When V2Pt3 (I4/mmm) is calculated with DFT-PBEsol, the ΔHf is -0.56 eV atom⁻¹.
When an Al_Sn center (next to 1 Ag and 5 Sb) in AgSn₅Sb₄ (Fmmm) (1 in 15) is calculated with BEEF-vdW (remark: doubtful: it includes the strain energy of another functional's geometry), the substitution energy E_sub is 0.25 eV.
When Mo substituting for Cr in SrMnCr2O8 (P-3) (1 in 6) is calculated with r²SCAN-L (remark: not the ground state; doubtful: it includes the strain energy of another functional's geometry), the substitution energy E_sub is -1.21 eV.
We ran HSEsol on Nb₄Co₄Si₃Ge (P-43m) and found that its computed Eg is 1.58 eV.
We ran DFT-HSE06 on the Zr₂NiCu (0 0 1) surface (P2₁/m) (17.8 Å film) (remark: doubtful: it includes the strain energy of another functional's geometry) and found that its surface energy per unit area is 2.05 J m-2.
When CaLa₂AgAu₅ (Amm2) is calculated with DFT-HSE06, the computed Eg is 0.00 eV.
We ran MGGAC on the Ru₂PtNiAl₄ (1 1 0) surface (P4mm) (10.6 Å film) and found that its workfunction is 4.91 eV.
When Li4HfTi3Rh4Pb4 (P-43m) is calculated with DFT-HSE06, the strong-absorption edge at α = 10 × 10⁴ cm⁻¹ is 1.968 eV, the R at 589 nm is 54.40 %, the 589 nm refractive index is 6.297, the Im(ñ) at 589 nm is 1.411, the 193 nm refractive index is 1.520 and the Im(ñ) at 193 nm is 2.535.
When WMo3P6As2 (Cm) is calculated with r²SCAN+rVV10, the DOS within ~0.4 eV of EF is 0.178 states/eV per atom.
When V4AlGa (Cmmm) is calculated with PET-MAD-S 1.6 (machine-learned potential), the atomic volume is 13.9 A^3/atom.
When the K₂AgVSe₄ (1 0 0) surface (Fddd) (4.4 Å film) is calculated with DFT-PBEsol (remark: doubtful: the gap is so narrow that the bands may be crossed or inverted), the computed Eg is 0.04 eV.
We ran DFT-PBEsol on ScHfCoZn (P4mm) and found that its ΔHf is -0.34 eV atom⁻¹.
When a neutral Ta_V center (site 2 of 2) in Ta₂WV₃C₆ (C2/m) (24-atom cell) is calculated with rev-vdW-DF2, the DOS within ~0.4 eV of EF is 0.428 states/eV per atom.
When a Co_Cu center in Ca₂YCu₂ (P4/mbm) (1 in 12) is calculated with DFT-PBEsol, the DOS within ~0.4 eV of EF is 0.781 states/eV per atom.
When OsRuP₄ (P2/m) is calculated with DFT-r2SCAN, the lattice parameter along the a axis is 5.107 Å, the lattice parameter b is 2.922 Å, the c is 5.906 Å, the mass per unit volume is 7.823 g cm⁻³, the nearest-neighbor distance averaged over all atoms is 2.279 Å and the β angle of the conventional unit cell is 90.06 deg.
When ScRh₆P₄ (P-6) is calculated with DFT-PBEsol, the DOS within ~0.4 eV of EF is 0.471 states/eV per atom.
When a neutral Pt-on-Ga antisite in Mg4Pt2GaSi (P-6m2) (32-atom cell) is calculated with DFT-PBEsol (remark: doubtful), the DOS within ~0.4 eV of EF is 0.282 states/eV per atom.
When Mg₆Ir (Cmcm) is calculated with DFT-r2SCAN, the DOS within ~0.4 eV of EF is 0.422 states/eV per atom.
When the Ni₄Au₂Sn₇ (1 0 0) surface (C2/m) (19.7 Å film) is calculated with r²SCAN+rVV10, the surface energy per unit area is 1.15 J m-2.
When Bi2OS2 (Cmc21) is calculated with DFT-PBEsol, the atomic volume is 21.7 A^3/atom.
We ran BEEF-vdW on a Fe_W center in hexagonal tungsten carbide (P-6m2) (1 in 18) (remark: doubtful: the average over energy may be far from the value at the Fermi level itself, and can even change the other way) and found that its DOS within ~0.4 eV of EF is 0.178 states/eV per atom.
When a Hf_Zr center (site 1 of 2) in Zr₄C₂TeSe (P-6m2) (1 in 16) is calculated with DFT-PBEsol, the DOS within ~0.4 eV of EF is 0.243 states/eV per atom.
When LaO₂ (P-1) is calculated with r²SCAN+rVV10, the DOS within ~0.4 eV of EF is 0.738 states/eV per atom.
We ran DFT-r2SCAN on a Si_As center (next to 4 Al) in GaAl₃N₂As₂ (P3m1) (1 in 8) and found that its DOS within ~0.4 eV of EF is 0.119 states/eV per atom.
We ran AM05 on Hf4Ti2Al3C3 (C2/c) and found that its DOS within ~0.4 eV of EF is 0.381 states/eV per atom.
When an As_Ge center (site 3 of 5) in ordered Sn₀.₃₇₅Ge₀.₃₁₂₅Si₀.₃₁₂₅ (P3m1) (1 in 15) is calculated with DFT-PBEsol, the substitution energy E_sub is 0.18 eV.
We ran DFT-PBEsol on MgAuSb (F-43m) and found that its DOS within ~0.2 eV of EF is 0.183 states/eV per atom and its ⟨vF⟩ is 7.061 10⁵ m/s.
In the lab, undoped MoO3 (orthorhombic alpha-MoO3, Pnma) shows a band gap of 3.2 eV. We ran DFT-HSE06 on a Re_Mo center (site 2 of 2) in β′-molybdic oxide (1 in 8) (remark: doubtful: the cell isn't fully relaxed) and found that its computed max. energy gap near EF is 0.372 eV and its computed gap between the highest occupied and lowest unoccupied levels is 0.000 eV.
When an In_Mg center (4-fold site) in Mg₂Zn₄S₅Te (P3) (1 in 6) is calculated with TASK, the net spin magnetization integrated over the cell is 1 Bohr magnetons and the maximum site-projected spin moment is 0.248 Bohr magnetons.
We ran rVV10 on a neutral Ge interstitial in Sn3GeO8 (Cm) (36-atom cell) (remark: doubtful: a label or description may not fit the structure that was computed) and found that its net spin magnetization integrated over the cell is 0.001 Bohr magnetons and its maximum site-projected spin moment is 0.001 Bohr magnetons.
We ran r²SCAN+D3(BJ)-ATM on an isolated sheet of Sn₄GeS₄Se₆ (Cm) (2 layers) and found that its computed Eg is 0.86 eV.
We ran OFR2 on orthorhombic LaYO3 (Pnma) and found that its computed Eg is 4.53 eV.